Computed values

r2SCAN meta-GGA gives PaNiSi (I4_1md, No. 109) a volume of 17.6 Å³/atom.

PBEsol, quasi-harmonic to first order gives MgAlSiN3 (P2_1, No. 4) a mean linear thermal expansion at 300 K by PBEsol of 3.8 10⁻⁶/K, a mean linear thermal expansion from 300 to 1000 K by PBEsol of 5.7 10⁻⁶/K and a mean Grüneisen parameter at 300 K by PBEsol of 0.86.

r2SCAN meta-GGA predicts that CsIF (I4/mmm, No. 139) has a volume of 34.5 Å³/atom.

r²SCAN+D4 predicts that Ge2S3I2 (P-3, No. 147) has a net magnetic moment of 0.00 μB/atom.

r2SCAN meta-GGA predicts that AcMn2Ge2 (I4/mmm, No. 139) has a volume of 21.0 Å³/atom.

DFT (PBE) gives MgRuSn4 (I4/mcm, No. 140) a net magnetic moment of 0.00 μB/atom.

DFT (PBE) gives vacancy-ordered double perovskite Rb2PdCl6 a volume of 29.5 Å³/atom. When it is measured, the volume is 27.69 Å³/atom (diffraction).

r2SCAN meta-GGA gives CoZrNb2S6 (P6_322, No. 182) a formation energy of -1.28 eV/atom.

HSE06 hybrid DFT predicts that RaSr2Bi2 (P-3m1, No. 164) has a calculated least direct gap of 1.29 eV.

DFT (PBE) gives MnPdF6 (Fm-3m) a net magnetic moment of 0.62 μB/atom.

HSEsol predicts that Cs3P7 (R3, No. 146) has a calculated least direct gap of 1.99 eV, a density of 2.92 g/cm³ and an energy above competing phases of 64 meV/atom.

r²SCAN+U gives FeF3 (Amm2, No. 38) a calculated least direct gap of 3.80 eV.